formula	space group	system	functional	result	lab value
brucite-type manganese hydroxide	-	-	r²SCAN+U+rVV10	ΔE_f -1.47 eV atom⁻¹	formation enthalpy -695.4 kJ/mol, or -1.441 eV/atom (298 K, precipitated)
VReTe2O12	P21	-	r²SCAN+rVV10	density 5.67 g/cm^3; formation energy ΔE_cp relative to the most competing phases 46 meV/atom; cohesive energy 4.70 eV atom⁻¹	-
Na₃SiTe₃	P2₁/c, #14	-	r²SCAN+rVV10	cell volume per atom 30.4 Å3/atom	volume 30.87 Å³/atom (diffraction)
Ti₂BP	P6₃/mmc, #194	(101̄2) slab	r2SCAN	surface energy γ 1.92 J/m2	-
YGaF6	R-3	(01-12) surface, another cut	r²SCAN+rVV10	surface energy γ 0.90 J/m2	-
Zr₇Te₁₂	P3m1, #156	-	r2SCAN	density 6.24 g/cm^3; formation energy ΔE_cp relative to the most competing phases 29 meV/atom; cohesive energy 4.57 eV atom⁻¹; D(E_F) 0.44 per eV per atom	-
Ti5CuSb3	P63/mcm	-	PBEsol	density 7.23 g/cm^3; formation energy ΔE_cp relative to the most competing phases -45 meV/atom; D(E_F) 0.58 per eV per atom	-
Cs₂HgCd₂Te₄	Ibam, #72	-	r²SCAN+rVV10	incompressibility 20 GPa	-